Calculated properties

* GdKS₂ (No. 166): r²SCAN largest spin moment on one atom 6.767 μB
* Mn2AgSnS4 (I-4): r²SCAN largest spin moment on one atom 4.237 μB
* Sr₂ScRuO₆ (No. 225): r²SCAN (remark: not the ground state) largest spin moment on one atom 2.039 μB; vs measured: Sr2ScRuO6 (P21/c): ordered moment = 1.97 μB (for Ru, 3 K, neutron powder diffraction)
* VW3Se7Te (P3m1): TASK largest spin moment on one atom 1.300 μB
* Tl₂VI₅Br (No. 107), fixed Cs₂VI₅Br cell: LDA largest spin moment on one atom 1.236 μB
* Ba₃Fe₃Si₂TaO₁₄ (No. 150), up-up-down spin configuration: r²SCAN largest spin moment on one atom 3.742 μB, energy relative to the parallel start -25.71 meV per Fe atom
* BaMoF6 (R-3), +1.12% shear strain between [11-20] and [0001]: HSE largest spin moment on one atom 1.730 μB
* Ba₂UMnS₆ (No. 225), uniaxial strain ε = +0.5% along [110]: LDA+U largest spin moment on one atom 4.112 μB